At the PBE level, LaMnSi2 (space group Cmcm) ((010) in-plane biaxial strain of +1%) shows a magnetic moment of 0.47 μB per atom. In experiments on LaMnSi2 (Cmcm), the net moment is 0.45 μB/atom (extrapolated to infinite field, at 4.2 K, by magnetic measurements, on a polycrystal).